PBE predicts that AuCoSi4 (R-3m) ((10-10) plane strained biaxially by +0.8%) has a DOS within ~0.2 eV of E_F of 0.368 states/eV per atom, an energy relative to the unstrained structure of 1.127 meV per atom and a direction-averaged in-plane stress σ_ip (positive for tension) of 1.449 GPa.
PBE predicts that Ge3N8Si3 (P-6) has a calculated smallest direct gap of 3.330 eV.
PBEsol gives Ni2Si4TiW (P2/m) a DOS within ~0.2 eV of E_F of 0.464 states/eV per atom.
rVV10 predicts that MoTe4W (Pmmn) (ε_[001] = -0.75%, uniaxial) has a cell length a of 3.604 Å, a unit cell dimension b of 14.26 Å, a lattice parameter c of 6.188 Å, a density of 8.253 g cm⁻³, an average nearest-neighbor distance of 2.761 Å and a shortest Mo–neighbor distance in the first coordination shell of 2.761 Å.
SevenNet-l3i5 (machine-learned potential) gives ZrHfCN (R3m) a volume of 12 A^3/atom.
Stillinger-Weber (force field) predicts that Cd6STe5 (P-4m2) (remark: without LO-TO splitting) has a highest Γ-point phonon frequency of 352 cm-1.
PET-OMat-S (machine-learned potential) gives AlP2Sc (R3m) a volume of 23 A^3/atom.
r2SCAN predicts that scandium aluminate (ScAlO3) (R-3c) (remark: without LO-TO splitting) has a highest Γ-point phonon frequency of 771 cm-1.
PBEsol gives Pb2TiNbO6 (P4/mmm) (-3% uniaxial strain along [110]) a volume of 13 A^3/atom.
HSE06@PBE predicts that Ge2MgO4Zn (Pm) (Pm chemical order, 42% hetero-pairs) has a calculated band-gap energy of 3.4 eV.
PBE predicts that AlMo2SnTi4 (R-3m) has a volume of 17 A^3/atom.
LDA predicts that yttrium scandate (YScO3) (P2/m) ((001) plane strained biaxially by -0.5%) has an electron effective mass of 1.04 mₑ.
LDA predicts that Pd (Fm-3m) has a bulk modulus B of 227 GPa. In the lab, Pd (Fm-3m) shows a bulk modulus of 181 GPa (fcc, 298 K).
PBEsol+U predicts that magnesium sulfide (MgS) (F-43m) has a calculated band-gap energy of 3.3 eV.
LDA gives ZrTiGe2O8 (Immm) (remark: doubtful: it includes the strain energy of another functional's geometry) an E_f of -2.8 eV per atom.
PBEsol gives Ge2ZrTiO6 (R3m) a calculated smallest direct gap of 2.624 eV.
PBEsol gives 8H-zinc sulphide ((0001) plane strained biaxially by +2.4%) a volume of 20 A^3/atom. Experiment gives unstrained ZnS (8-layer polytype, P63mc) a volume of 19.71 Å³/atom (diffraction).
PBEsol gives CoAgCu (Imm2) (at 6 GPa) a DOS within ~0.2 eV of E_F of 1.339 states/eV per atom, an avg. Fermi velocity v_F of 2.303 10⁵ m/s, a spin polarization near the Fermi level of -75.85 % and a maximum atom-resolved spin moment of 1.530 μB.
PBE gives In4GaSb5 (R3m) (at 6 GPa) a cell length a of 4.452 Å, a lattice parameter c of 54.65 Å, a density of 6.042 g cm⁻³, an average nearest-neighbor distance of 2.710 Å, a shortest Sb–neighbor distance in the first coordination shell of 2.604 Å and a distance from Sb to its farthest first-shell neighbor of 2.764 Å.
GFN1-xTB (tight binding) gives α-gallium(III) oxide (R-3c) ((0001) plane strained biaxially by +1%) (remark: without LO-TO splitting) a highest Γ-point phonon frequency of 529 cm-1. When Ga2O3 (corundum, R-3c) is measured, the highest zone-centre phonon is 686.7 cm⁻¹ (film, Raman scattering).
r2SCAN gives O6SnSr2Zr (Fm-3m) an E_f of -3.0 eV per atom.
PET-MAD-S 1.6 (machine-learned potential) predicts that Al12MoTi2W (I4/mmm) has an elastic modulus C44 of 101.1 GPa.
PBEsol gives KNaH2O2 (Pm) a mean distance between the potassium site and the 15 closest atoms of 2.918 Å.
PBE gives rutile iridium oxide a cell length a of 4.540 Å, a lattice parameter c of 3.189 Å, a density of 11.33 g cm⁻³, an average nearest-neighbor distance of 1.981 Å, a shortest Ir–neighbor distance in the first coordination shell of 1.981 Å and a distance from Ir to its farthest first-shell neighbor of 2.014 Å. In the lab, it shows a = 4.49, c = 3.14 Å (rutile) and a density of 11.7 g/cm³ (tetragonal, 298 K).
CHGNet 0.3.0 (machine-learned potential) gives ruthenium (Ru) (Fm-3m) a bulk modulus B of 284 GPa. Experimentally, Ru (hcp, P63/mmc) has a bulk modulus of 323.4 GPa (powder, 300 K, XRD compression curve to 151 GPa).
PBE gives MoB2 (P63/mmc) an E_f of -0.4 eV per atom. In experiments on MoB2 (hexagonal, P6/mmm), the formation enthalpy is -0.333 eV/atom (298 K).
PET-OMat-S (machine-learned potential) predicts that Mo3Si3C5 (Cm) has a lowest zone-center optical phonon frequency (negative if imaginary) of 140.1 cm-1.
PBE gives Al2B2GaN5 (R3m) an elastic modulus C13 of 91.67 GPa, an elastic modulus C33 of 592.3 GPa, an elastic modulus C44 of 106.4 GPa, a ν (Hill average) of 0.302, a Vickers hardness (empirical model) of 15.50 GPa and a longitudinal wave velocity of the polycrystalline aggregate of 9.543 km s⁻¹.
PBEsol predicts that Pt2Pd4GeSi2 (Amm2) has a DOS within ~0.2 eV of E_F of 0.216 states/eV per atom.
r2SCAN predicts that Al3AsBi3In (Cm) has a shortest Al–neighbor distance in the first coordination shell of 2.482 Å and a distance from Al to its farthest first-shell neighbor of 2.823 Å.
WC gives CGeSn2 (Pm) a calculated band-gap energy of 0.0 eV.
r²SCAN+D3(BJ) predicts that In3GaSe3S (P3m1) (+2.25% shear strain between [1-100] and [0001]) has a calculated band-gap energy of 0.9 eV.